First-principles data

| Formula | Symmetry | measured | Functional | Result |
|---|---|---|---|---|
| Ba(N3)2 | P21/m | - | DFT (r2SCAN) | computed smallest direct band-gap energy Eg,dir 4.26 eV |
| CaCd2Br6 | P-31m | - | hybrid DFT (HSE06) | computed smallest direct band-gap energy Eg,dir 4.33 eV |
| Li2HgO2 | I4/mmm | - | hybrid DFT (HSE06) | computed smallest direct band-gap energy Eg,dir 2.15 eV |
| NaTlS2 | R-3m | - | hybrid DFT (HSE06) | computed smallest direct band-gap energy Eg,dir 1.72 eV |
| CdV2O6 | C2/m | density 4280 kg/m³, or 4.28 g/cm³ | PBE0 | computed smallest direct band-gap energy Eg,dir 5.07 eV; mass density 3.97 g/cc |
| NaCaP | Amm2 | - | hybrid DFT (HSE06) | computed smallest direct band-gap energy Eg,dir 1.97 eV |
| LiOH | P4/nmm | - | hybrid DFT (HSE06) | computed smallest direct band-gap energy Eg,dir 6.11 eV |
| LiBaP | P-6m2 | - | hybrid DFT (HSE06) | computed smallest direct band-gap energy Eg,dir 1.37 eV |
| PtTeICl | P21/m | - | optB86b-vdW | computed smallest direct band-gap energy Eg,dir 0.46 eV |
| NbOBr2 | Imm2 | - | hybrid DFT (HSE06) | computed smallest direct band-gap energy Eg,dir 2.00 eV |
| TlLaO2 | R3m | - | DFT (r2SCAN) | computed smallest direct band-gap energy Eg,dir 2.42 eV |
| PdGe2Se2S2 | P2/m | - | hybrid DFT (HSE06) | computed smallest direct band-gap energy Eg,dir 2.04 eV |
| Ra2BiTaO6 | I4/m | - | hybrid DFT (HSE06) | computed smallest direct band-gap energy Eg,dir 3.81 eV |
| BaUO2Br6 | P21 | - | hybrid DFT (HSE06) | computed smallest direct band-gap energy Eg,dir 2.96 eV |
| BaCaNI | R3m | - | hybrid DFT (HSE06) | computed smallest direct band-gap energy Eg,dir 2.81 eV |
| GeTe | Pnma | - | hybrid DFT (HSE06) | computed smallest direct band-gap energy Eg,dir 0.79 eV |
| La2ZnPtO6 | P21/c | - | DFT (r2SCAN) | computed smallest direct band-gap energy Eg,dir 2.11 eV |
| CaZn2Sb2 | P-3m1 | band gap 0.26 eV (polycrystal, thermal gap from the Seebeck maximum) | hybrid DFT (HSE06) | computed smallest direct band-gap energy Eg,dir 0.51 eV |
| CaO | P63/mmc | CaO (NaCl structure, Fm-3m): smallest direct gap 6.88 eV (2 K, at X) | hybrid DFT (HSE06) | computed smallest direct band-gap energy Eg,dir 5.56 eV |
| α-CdSO4 | Pmn21 | - | r2SCAN+rVV10 | computed smallest direct band-gap energy Eg,dir 4.39 eV |
| Ca2H2(CN2) | P-3m1 | - | r2SCAN+rVV10 | computed smallest direct band-gap energy Eg,dir 4.03 eV |
| MgHgBr2 | R-3m | - | hybrid DFT (HSE06) | computed smallest direct band-gap energy Eg,dir 3.29 eV |
| YScBrCl2 | C2/m | - | hybrid DFT (HSE06) | computed smallest direct band-gap energy Eg,dir 1.29 eV |
| Tl4(IO3)I3 | Cm | - | hybrid DFT (HSE06) | computed smallest direct band-gap energy Eg,dir 2.92 eV |